First-principles data

- Ba(C6H4O2N)(NO3) [P-1]: r²SCAN+rVV10 net spin moment 0.0 μB per atom
- Mg8V5O16 [P1, triclinic]: r2SCAN mass per unit volume 4.00 g/cm^3, formation energy ΔE_cp relative to the most competing phases 43 meV per atom, cohesive energy 5.65 eV per atom
- Rb2SiI6 [Fm-3m, cubic]: AFQMC on cohesion (against r²SCAN+rVV10) cohesive energy correction ΔE_coh from AFQMC 0.01 eV per atom
- ZrAl4C4 [P-3m1, trigonal]: r2SCAN DOS(E_F)/(mean DOS on the fuller side) 0.38, average density of states on the fuller side 0.36 per eV per atom
- Ca2Mg2As2O [I4/mmm]: r²SCAN+rVV10 ΔE_f -1.8 eV per atom
- NaLiZnS2 [P3m1, trigonal]: HSE06 calculated VBM–CBM gap 3.1 eV; vs observed: NaLiZnS2 (alloy, P-3m1): band gap 3.41 eV (UV-Vis transmission)
- GdRhZn4 [F-43m, cubic]: r²SCAN+rVV10 ΔE_f -0.5 eV per atom
- PdAs2(20-1) slab [C2/c, monoclinic]: r2SCAN surface energy per unit area 1.0 J/m^2
- FeIr5 [Cmmm]: r²SCAN+rVV10 maximum local magnetic moment 3.16 Bohr magnetons, J_s 0.00 T, absolute value of the spin polarization at E_F 0.00 %, energy of the lowest non-ferromagnetic order relative to the ferromagnetic state -106 meV per magnetic atom
- MgAl2GeN4 [I-42m, tetragonal]: AFQMC on the volume (with the RPA's size correction) bulk modulus from auxiliary-field quantum Monte Carlo 188.1 GPa, equilibrium volume V_0 from auxiliary-field QMC 11.14 A^3/atom, AFQMC volume correction 0.9 %
- NiAsO3 [P1, triclinic]: r²SCAN+U bulk modulus K 99 GPa
- Li2SrCl4 [I-42d, tetragonal]: r2SCAN ΔE_f -2.4 eV per atom